DFT results

When LiHf2N3 in P-3m1 is calculated with TASK, the mean electron mass is 0.62 m_e. When FrCu₃S₂ in P-3m1 is calculated with BLYP+D4+SOC, the elastic Debye temperature is 149.4 K. When LaZn₃ in Pmmn (lattice parameters set to LaAl₃ values) is calculated with rev-vdW-DF2, the density of states within about 0.2 eV of the Fermi level is 0.851 states/eV per atom. When SrPH in R3m is calculated with PBEsol+D3, the lowest optical phonon at the zone centre (negative if imaginary) is 171.0 cm⁻¹. Experimentally, unstrained PbSe (rocksalt, Fm-3m) has a smallest direct gap of 0.29 eV (300 K). We ran TASK on rock-salt PbSe in Fm-3m (+0.5% (110) biaxial strain) and found that its calculated smallest direct gap is 1.372 eV. When B₂PSb in R3m (under uniaxial strain of +1% in the [0001] direction) is calculated with mBJ, the calculated band gap is 0.73 eV. We ran GFN1-xTB (tight binding) on GeSi₂ in Imma (-1% (001) biaxial strain) and found that its volume is 22.5 Å³/atom. When BeHg₃Te₄ in P-43m is calculated with r²SCAN+SOC, the energy of formation is -0.26 eV/atom. We ran DFT (r2SCAN) on Sc2S in P4/nmm (+0.75% biaxial strain in the (100) plane) and found that its volume is 20.7 Å³/atom. We ran DFT-PBEsol on Y2InS in R-3m and found that its density of states within about 0.2 eV of the Fermi level is 0.481 states/eV per atom, its shear modulus (Hill average) is 37.44 GPa, its Young's modulus (Hill average) is 96.03 GPa, its elastic constant C11 is 123.6 GPa, its elastic constant C12 is 31.27 GPa and its elastic constant C13 is 60.90 GPa. When YSbV₂O₈ in I-4m2 is calculated with DFT (LDA), the lowest optical phonon at the zone centre (negative if imaginary) is 60.11 cm⁻¹. When HgBiOSe in C2 (lattice parameters set to HgBiOS values) is calculated with B1WC, the calculated band gap is 1.57 eV. We ran MACE-MPA-0 (machine-learned potential) on BaCa₂LaIr in P4/mmm and found that its elastic constant C44 is 13.49 GPa, its Poisson's ratio (Hill average) is 0.287, its longitudinal speed of sound in a polycrystal is 3.256 km/s, its transverse speed of sound in a polycrystal is 1.779 km/s and its elastic Debye temperature is 175.4 K. We ran DFT-PBEsol on Ba₂SnPbO₆ in C2/m (under uniaxial strain of -2% in the [100] direction) and found that its lowest optical phonon at the zone centre (negative if imaginary) is 50.26 cm⁻¹. When SrAlAuS₃ in Cmcm is calculated with DFT (r2SCAN), the calculated smallest direct gap is 1.905 eV. We ran BEEF-vdW on 1T-SiTe₂ (under uniaxial strain of -1% in the [11-20] direction) and found that its lowest optical phonon at the zone centre (negative if imaginary) is 77.70 cm⁻¹. When LiH2N in P-421m is calculated with MVS, the calculated smallest direct gap is 4.576 eV. We ran DFT-PBEsol on TiTaCo2Si2 in Amm2 (-2.4% biaxial strain in the (010) plane) (remark: without LO-TO splitting) and found that its top optical phonon is 430 cm-1. We ran hybrid DFT (HSE06) on Si₆GeC₅ in P31m (under +4.5% shear between [1-100] and [0001]) and found that its calculated band gap is 2.16 eV. We ran HSE06+D3 on SiTeS in Ima2 and found that its calculated band gap is 2.11 eV. When InNbO4 (P2/c) is measured, the volume is 11.96 Å³/atom (diffraction). We ran DFT (r2SCAN) on InNbO₄ in Cmmm and found that its volume is 12.4 Å³/atom. When HfAu2 in I4/mmm is calculated with BLYP, the calculated band gap is 0.00 eV. When Zr₃C in Immm (lattice parameters set to Ti₃C values) is calculated with DFT-PBEsol, the density of states within about 0.2 eV of the Fermi level is 0.759 states/eV per atom, the mean Fermi velocity is 3.765 10⁵ m/s, the Drude plasma energy (mean over directions) is 5.126 eV and the resistivity times mean free path, ρλ (mean over directions) is 9.071 10⁻¹⁶ Ω m². When TiRu₂P₂ in I4/mmm (lattice parameters set to ScRu₂P₂ values) is calculated with DFT-PBEsol, the density of states within about 0.2 eV of the Fermi level is 0.564 states/eV per atom, the Drude plasma energy (mean over directions) is 4.183 eV, the Drude plasma energy (in the basal plane) is 3.731 eV, the Drude plasma energy (along c) is 4.965 eV, the resistivity times mean free path, ρλ (mean over directions) is 12.61 10⁻¹⁶ Ω m² and the resistivity times mean free path, ρλ (in the basal plane) is 14.88 10⁻¹⁶ Ω m². We ran DFT-PBEsol on LiCNS in R3m and found that its hole mass (harmonic mean over directions) is 1.359 m_e, its shear modulus (Hill average) is 4.98 GPa, its Young's modulus (Hill average) is 13.51 GPa, its elastic constant C11 is 17.00 GPa and its elastic constant C12 is 10.92 GPa. When ordered K₀.₇₅Na₀.₂₅Cl in Cmmm is calculated with DFT-PBEsol, the mean electron mass is 0.43 m_e. When ordered AlP₀.₅As₀.₅ in P-4m2 (at 4 GPa) is calculated with DFT (r2SCAN), the change in volume is -4.279 %. In the lab, unstrained TiO (Fm-3m) shows a volume of 9.11 Å³/atom (diffraction). When TiO in P-62m (-0.8% biaxial strain in the (10-10) plane) is calculated with DFT (r2SCAN), the volume is 10.1 Å³/atom. When MnHfSb₂ in P-3m1 is calculated with mTASK, the net moment is 1.15 μB/atom. When Zn₃TeS₂ in I2₁2₁2₁ (+3% (001) biaxial strain, out-of-plane dimension fixed) is calculated with Stillinger-Weber (force field), the energy relative to the unstrained cell is 24.03 meV/atom and the mean in-plane stress, positive in tension is 5.170 GPa. We ran DFT-PBEsol on CuZr2N in R3m and found that its energy of formation is -0.91 eV/atom. When GeSi8C in R3m (at 4 GPa) is calculated with DFT-PBEsol (remark: without LO-TO splitting), the top optical phonon is 738 cm-1.